Calculated properties

According to rMS-RPBEl, FeHfNiZr (Amm2, no. 38) has an average DOS within approximately ±0.4 eV of the Fermi level of 0.826 states/eV per atom.

At the HSE06 level, K2Rh2S3Se (Cm, no. 8) (remark: doubtful) shows an orientationally averaged effective hole mass (harmonic average) of 1.565 m0.

At the PBEsol level, In2SSe (P4/nmm, no. 129) (m/n superlattice, m = 2, n = 2) shows a ΔEf of -0.45 eV per atom.

At the SevenNet-0 (machine-learned potential) level, BCCr4 (P4/nbm, no. 125) (m/n superlattice, m = 1, n = 1) shows a K0 of 314 GPa.

According to PBEsol, As2ScSm (R-3m, no. 166) has a magnetic moment of 1.31 Bohr magnetons per atom.

According to r2SCAN, AgAlSe2 (Pmn2_1, no. 31) has a computed E_gap of 0.32 eV. When AgAlSe2 (chalcopyrite, I-42d) is measured, the band gap is 2.55 eV.

At the LDA level, BLiS2 (I-42d, no. 122) shows a K0 of 79 GPa.

At the r2SCAN level, orthorhombic Ni3Ta shows a cell volume per atom of 12.0 A^3/atom. Experimentally, Ni3Ta (Pmmn) has a volume of 12.22 Å³/atom (diffraction).

According to HSE06, RbAlAs (C2/m) has a computed E_gap of 0.97 eV.

According to PBEsol, Zr2Cu2SnSiP2 (P-4m2) has a ΔEf of -0.69 eV per atom.

According to EAM (force field), Ta4MoWFe2 (P4/mmm) (1 + 1 superlattice) has a cell volume per atom of 15.4 A^3/atom.

At the MS1 level, a two-dimensional (2D) nanosheet of S2Si (bilayer, 0° twist, S atop S) shows a computed minimum direct band gap of 2.594 eV.

According to revTPSS, C2Cu2N2SSe (Pm, no. 6) (m/n superlattice, m = 3, n = 3) has a computed E_gap of 2.16 eV.

According to r2SCAN, Ir4Y3Zr (P4/mmm, no. 123) (remark: doubtful) has a ΔEf of -0.93 eV per atom.

At the sX-LDA level, AlSb (P63/mmc) shows a cell volume per atom of 22.2 A^3/atom. Experiment gives AlSb (F-43m) a volume of 28.86 Å³/atom (diffraction).

According to PBEsol, Bi4CuFe3Te4 (Pm, no. 6) (remark: not the ground state) has an average DOS within approximately ±0.4 eV of the Fermi level of 0.899 states/eV per atom, a near-EF spin polarization of -59.97 % and a largest local spin magnetic moment μ_spin of 2.503 Bohr magnetons.